Simulation summary

crystal & symmetry & case & functional & remark & result & experiment \\
\hline
KBiS2 & - & (11-20) film, about 10 Å thick, with Na for the outermost K & HSE06@PBE & - & calculated bandgap 1.73 eV & - \\
NiB & Cmcm & neutral H interstitial, 24-atom cell & PBE & - & greatest distance moved by any host atom 0.078 angstrom & - \\
Pt₃S₂Se₄ & C2/m, #12 & - & PBEsol & - & minimum interatomic distance 2.398 angstrom & - \\
wurtzite mercuric telluride(10-10) slab & P6₃mc, #186 & 15.9 Å thick & r²SCAN & - & electron affinity (EA) 4.66 eV & HgTe (F-43m): electron affinity = 5.5 eV \\
Al₆CuNi₂Pt(11-20) slab & P3m1, #156 & 4.1 Å thick & r²SCAN & doubtful & density of states within about 0.2 eV of the Fermi energy 0.528 states/eV per atom & - \\
MnP-type nickel monosilicide(1 0 0) slab & Pnma, #62 & 10.2 Å thick & r²SCAN & - & DOS(E_F) 0.459 states/eV per atom & - \\
NiRu & R-3m, #166 & -0.8% biaxial strain in the (0001) plane ({111} of the parent cubic lattice) & r²SCAN & - & density of states within about 0.4 eV of the Fermi energy 1.261 states/eV per atom & - \\
CdMn2S4 & Fd-3m & - & PBE & not the ground state & atomic volume 20.2 Å³/atom & - \\
SrCaTi2O6 & I-42m & (100) surface, 8.1 Å film & PBE & - & calculated lowest direct bandgap 2.492 eV & - \\
cubic strontium zirconium oxide & - & nitrogen substituting for oxygen (N_O), dopant: N, 16.7% & PBE & - & net magnetic moment of the simulation cell (spin only) 1 Bohr magnetons; max. atomic spin moment m_s 0.590 Bohr magnetons & - \\
NbS₄W & P-6m2, #187 & tantalum substituting for niobium (Ta_Nb), sublattice concentration 1/4 & PET-OMat-S (machine-learned potential) & doubtful: it includes the strain energy of another functional's geometry & energy of substitution -0.13 eV & - \\
Pb₅S₃Se₂ & Imm2, #44 & - & PBE & - & atomic volume 28.3 Å³/atom & - \\
AlCoNiRh₂Ti₃ & Amm2, #38 & - & LDA & doubtful & net magnetic moment μ 0.04 Bohr magnetons per atom & - \\
beta-TaNO & P21/c & (001) surface, 5.1 Å film & GLLB-SC & - & calculated lowest direct bandgap 3.546 eV & bulk TaNO (P21/c): smallest direct gap = 2.67 eV (powder, optical) \\
CsCl-type MgPd & - & neutral antisite magnesium on the palladium sublattice (Mg_Pd), in the magnesium-rich limit, using a cell of 32 atoms & SCAN & doubtful: it includes the strain energy of another functional's geometry & E_f -0.41 eV & - \\
Al₂AsIn₃Sb₄ & Cm, #8 & neutral antisite antimony on the indium sublattice (Sb_In) (site 3 of 3), relative to the pure elements, supercell of 30 atoms & PET-OMAD-S (machine-learned potential) & - & E_f 1.02 eV & - \\
InSr₃ & Fm-3m, #225 & - & RPBE & - & density of states within about 0.4 eV of the Fermi energy 0.703 states/eV per atom; VRH shear modulus G 7.56 GPa; VRH Young's modulus 19.89 GPa; elastic constant C11 22.38 GPa; elastic constant C12 15.71 GPa; elastic constant C44 12.95 GPa & - \\
corundum-type V2O3 & R-3c & (0001) surface, 9.6 Å film & PBE & - & density of states within about 0.2 eV of the Fermi energy 0.519 states/eV per atom; near-E_F spin polarization 79.41 %; max. atomic spin moment m_s 1.779 Bohr magnetons & - \\
delta1-molybdenum mononitride(11-20) slab & - & 8.5 Å thick & PBEsol & - & surface energy γ 2.22 J/m² & - \\
Au₃Cd₂ & C2/m, #12 & - & PET-OMat-S (machine-learned potential) & - & enthalpy of formation -0.16 eV/atom & - \\
AsGa₂P(11-20) slab & P3m1, #156 & 5.9 Å thick & PET-MAD-S 1.6 (machine-learned potential) & - & surface energy γ 0.72 J/m² & - \\
Al2CS & R3m & (11-20) surface, 10.4 Å film & SevenNet-0 (machine-learned potential) & - & surface energy γ 0.88 J/m² & - \\
InN₄Sc₃ & Pmmm, #47 & neutral vacant scandium site (Va_Sc) (site 2 of 2), relative to the pure elements, supercell of 32 atoms & r²SCAN & doubtful: it includes the strain energy of another functional's geometry & E_f 9.84 eV & - \\
TiAgAl2 & P4/mmm & (110) surface, 10.2 Å film & WC & doubtful: it includes the strain energy of another functional's geometry & surface energy γ 1.49 J/m² & - \\